Computed values

RaGe4O9 (P-6c2) / r²SCAN / cell volume per atom: 14.4 Å^3/atom
La2WO6 (P321) / r2SCAN+U / cell volume per atom: 14.8 Å^3/atom [experiment: La2WO6 (Pmn21): volume 15.04 Å³/atom (298 K, diffraction)]
monoclinic MnB₄ (P2₁/c, no. 14), spin polarisation off / r²SCAN / cell volume per atom: 7.2 Å^3/atom [experiment: MnB4 (C2/m): volume 7.33 Å³/atom (diffraction)]
monoclinic Y₂Cu₅Be₂Al₃ (C2/m, no. 12) / HSEsol / cell volume per atom: 14.7 Å^3/atom